Calculated properties

Calculations on Br6MgPb2 (P-3m1, No. 164) with PET-OMAD-S (machine-learned potential) yield a lowest optical phonon frequency at Γ (imaginary shown as negative) of -106.8 1/cm.
With DFT (PBE), we obtain for CsCuI3 (P63/mmc, No. 194) an enthalpy of formation of -0.81 eV atom⁻¹.
Calculations on Bi2Ga2GeSe7 (P-3m1, No. 164) with DFT-LDA yield a computed Eg of 0.00 eV.
With LAK, we obtain for AlCl6Cs2Na (Fm-3m, No. 225) a cell volume per atom of 26.9 Å³ per atom.
Calculations on Ca2In2O5 (Ima2, No. 46) with DFT (PBE) (remark: doubtful) yield a directionally averaged hole effective mass (harmonic mean) of 0.914 mₑ.
Calculations on CdMgO6Zn4 (Cm, No. 8) (+5.4% shear strain between [001] and [010]) with HSE06@PBE yield a computed Eg of 2.47 eV.
Calculations on Sn2Ge5Si (Pm) with HSE06 hybrid DFT (remark: doubtful: the step to a band edge, which was taken from another method's bands, may not hold here) yield a computed Eg of 0.00 eV.
With MACE-MPA-0 (machine-learned potential), we obtain for GaN2Sc (I41/amd, No. 141) an E − E(R-3m) of 25.61 meV per atom.
With DFT (PBEsol), we obtain for zinc-blende ZnSe (F-43m) (-2.25% biaxial strain in the (110) plane) (remark: without LO-TO splitting) a highest phonon wavenumber at q = 0 (without LO–TO splitting) of 221 1/cm. Experimentally, unstrained ZnSe (zinc blende, F-43m) has a highest zone-centre phonon of 205 cm⁻¹ (powder, 300 K, Raman scattering).
Calculations on AlGa3O6 (Cm, No. 8) (-2% uniaxial strain along [010]) with GFN1-xTB (tight binding) yield a cell volume per atom of 11.0 Å³ per atom.
Calculations on O1-NiO2 (-0.5% biaxial strain in the (0001) plane) with PBE+D3(BJ) yield a lowest optical phonon frequency at Γ (imaginary shown as negative) of 484.0 1/cm.
With GLLB-SC, we obtain for Mo2SSe3 (P3m1, No. 156) (+2% biaxial strain in the (0001) plane) a computed min. direct gap of 1.128 eV.